{"compound": "Sn3S2Se4", "system": "two-dimensional crystal", "method": "DFT-HSE06", "computed largest energy gap near the Fermi level [eV]": 1.672, "computed HOMO-LUMO energy gap ΔEHL [eV]": 1.672}
{"compound": "RhSbO4", "space_group": "I4_1md", "system": "(100) surface, 9.8 Å thin film", "method": "DFT-r2SCAN", "electron work function [eV]": 6.25}
{"compound": "β-NaFeO2-type magnesium silicon nitride", "system": "Re replacing Mg, 12.5% Re doping", "measured": "undoped MgSiN2 (wurtzite-type superstructure, orthorhombic, Pna21): band gap = 5.6 eV (powder, X-ray absorption and emission spectroscopy)", "method": "r²SCAN0", "remark": "doubtful", "computed largest energy gap near the Fermi level [eV]": 2.863}
{"compound": "strontium orthostannate", "space_group": "Cmce", "measured": "optical gap = 4.6 eV (roughly, at an unstated temperature, by optical absorption)", "method": "HISS", "computed direct gap Eg,dir [eV]": 5.795}
{"compound": "Cs2PuO2Cl4", "space_group": "C2/m", "system": "(001) surface, 11.8 Å film", "method": "HSEsol", "ionization potential (IP) [eV]": 7.67}
{"compound": "Al3IrTi2", "space_group": "P6_3/mmc", "system": "neutral vacancy on the Ti sublattice, 36-atom cell, chemical potentials of the pure elements", "method": "DFT-PBEsol", "energy of formation [eV]": 2.81}
{"compound": "Pd2TeSe2S", "space_group": "P2_1", "system": "(100) surface, 6.1 Å thin film", "method": "rev-vdW-DF2", "ionization potential (IP) [eV]": 4.91}
{"compound": "GaAlAg2SSe3", "space_group": "P1", "method": "HSEsol", "50th-percentile optical transition energy [eV]": 6.177}
{"compound": "CdZnHgMgS4", "space_group": "Cm", "method": "PET-OMat-S (machine-learned potential)", "modulus of rigidity (Hill average) [GPa]": 20.85, "Young's modulus (Voigt–Reuss–Hill average) [GPa]": 55.62, "Γ-point frequency of the computational cell's topmost phonon branch [cm^-1]": 342.1, "formation energy referenced to the Cm phases of Hg2ZnCdS4 and Mg2ZnCdS4 [meV atom⁻¹]": -3.284, "VRH Poisson's ratio": 0.334, "polycrystalline longitudinal sound velocity [km/s]": 4.263}
{"compound": "spinel magnesium orthogermanate", "system": "Ag replacing Mg, substituted fraction x = 1/16", "method": "DFT-PBEsol", "substitution energy E_sub [eV]": 6.73}
{"compound": "Fe3Co2Ni5", "space_group": "P3m1", "system": "Cu substituting for Ni (site 5 of 5), 5% Cu", "method": "DFT-PBEsol", "lattice parameter a [angstrom]": 2.462, "unit-cell parameter c [angstrom]": 20.18, "average distance from the dopant site to its 12 nearest neighbors [angstrom]": 2.473, "relative change in volume per atom [%]": 0.223}
{"compound": "tin dioxide", "space_group": "P-3m1", "method": "DFT-r2SCAN", "remark": "doubtful", "direction-averaged hole mass mh (harmonic mean) [m0]": 2.743}
{"compound": "Ru3V2", "space_group": "I4/mmm", "system": "neutral vacancy on the vanadium sublattice, 25-atom supercell, V-rich conditions", "method": "MS0", "remark": "doubtful: it includes the strain energy of another functional's geometry", "energy of formation [eV]": 2.52}
{"compound": "Zn2Cd4BeMgTe8", "space_group": "Cm", "method": "DFT-PBEsol", "electron effective mass m* [m0]": 0.10}
{"compound": "Mo6Ta5Hf", "space_group": "Immm", "system": "(001) surface, 13.6 Å thin film", "method": "HSEsol", "density of electronic states g(E) within roughly 0.2 eV on either side of the Fermi level [states/eV per atom]": 0.694}
{"compound": "CuScCaSrO6", "space_group": "F-43m", "method": "SevenNet-0 (machine-learned potential)", "Γ-point frequency of the computational cell's topmost phonon branch [cm^-1]": 724.1}